ordered Mg$_{0.5}$Zn$_{0.5}$HfO$_{3}$ in R3 by GW (G₀W₀@PBE) => computed energy band gap 5.62 eV
chalcopyrite AgGaTe$_{2}$ by TPSS => computed energy band gap 0.46 eV; vs expt.: band gap 1.32 eV
HfZrN2F2 in P-4m2, +3% uniaxial strain along [110], other dimensions held by HSE06@PBE => computed energy band gap 4.89 eV
N11 Na3 V6 in P4bm, +3.6% biaxial strain in the (100) plane, other dimensions held by DFT (PBEsol) => computed energy band gap 0.75 eV
O5 Ta2 in I4/mmm by DFT (PBE) => computed energy band gap 1.71 eV; vs expt.: O5 Ta2 (phase not stated): band gap 3.9 eV
Al1 O3 Y1 in R$\bar{3}$c by DFT (PBE) => computed energy band gap 5.08 eV
rhombohedral Sb by LDA+SOC => computed energy band gap 0.00 eV; vs expt.: Sb (amorphous): band gap 0.1 eV
Mo3 Re1 S8 in P$\bar{6}$m2 by LDA (VWN) => computed energy band gap 0.00 eV
Y2GeSiO7 in Cm, +1% biaxial strain in the (010) plane by HSE06@PBE => computed energy band gap 6.08 eV
As1 Bi1 Se1 Te2 in R3m, on the lattice of BiSbSeTe2 by HSE06 hybrid DFT => computed energy band gap 0.29 eV
In4PAs3 in Cmm2, +2.4% biaxial strain in the (100) plane by DFT (PBE) => computed energy band gap 0.00 eV
SrAl2HfO6 in Imm2, at 3 GPa by HSE06@PBE => computed energy band gap 5.93 eV
L10 NiPt, spins alternating (100) planes by DFT-LDA => computed energy band gap 0.00 eV; vs expt.: Pt0.5Ni0.5 (alloy, disordered fcc, Fm-3m): band gap 0 eV (a metal, no gap)
ordered Mg$_{0.5}$Cd$_{0.5}$SnO$_{3}$ in R3, at 16 GPa by MS2 => computed energy band gap 2.27 eV
A15 Mo$_{3}$Al, -1.2% biaxial strain in the (001) plane by LDA (VWN) => computed energy band gap 0.00 eV; vs expt.: unstrained Mo3Al (Pm-3n): band gap 0 eV (a metal, no gap)
B1 N1 in P$\bar{6}$m2, +1.5% uniaxial strain along [11-20] by HSE06@PBE => computed energy band gap 5.62 eV; vs expt.: unstrained B1 N1 (P-6m2): optical gap 6.04 eV (deep-UV cryogenic micro-photoluminescence of the exciton)